tetrataenite (FeNi): theory against experiment

Volume: calculated: vdW-DF2 12.09 Å³/atom; PET-OMat-S (machine-learned potential) 11.19 Å³/atom; r²SCAN 11.16 Å³/atom; optPBE-vdW 11.39 Å³/atom; DFT-LDA 10.33 Å³/atom; MS2 11.01 Å³/atom; SevenNet-l3i5 (machine-learned potential) 11.26 Å³/atom; GGA-PBEsol 10.76 Å³/atom; revPBE 11.57 Å³/atom; LAK 11.87 Å³/atom; AM05 10.71 Å³/atom; HSE 11.56 Å³/atom; MEAM (force field) 11.51 Å³/atom; GGA-PBE 11.32 Å³/atom | measured: 11.49 Å³/atom (diffraction)
Lattice constant a: calculated: GGA-PBE 2.514 Å; GGA-PBEsol 2.468 Å; r²SCAN 2.513 Å | measured: 2.533 Å (tetrataenite, tetraauricupride type, primitive tetragonal cell, Z=1)
Lattice constant c: calculated: r²SCAN 3.535 Å; GGA-PBE 3.58 Å; GGA-PBEsol 3.533 Å | measured: 3.582 Å (tetrataenite, tetraauricupride type, primitive tetragonal cell, Z=1)